Calculated properties

Crystal; Space group; System; Method; Remark; ω_max(Γ) [cm-1]; observed
Cd2SSe; P3m1; -; CHGNet 0.3.0+D3(BJ) (machine-learned potential); without LO-TO splitting; 258; -
Zn2Cd4S5Te; P3m1; -; PET-OMAD-S (machine-learned potential); without LO-TO splitting; 323; -
layered LiCoO2; R-3m; +1.5% uniaxial strain along [0001]; PET-OMAD-S (machine-learned potential); without LO-TO splitting; 589; unstrained LiCoO2 (rhombohedral layered, R-3m): highest zone-centre phonon 595 cm⁻¹ (Raman spectroscopy)
1T-hafnium(IV) selenide; P-3m1; +1.6% (0001) biaxial strain, out-of-plane dimension fixed; PBE+D3(BJ); without LO-TO splitting; 211; -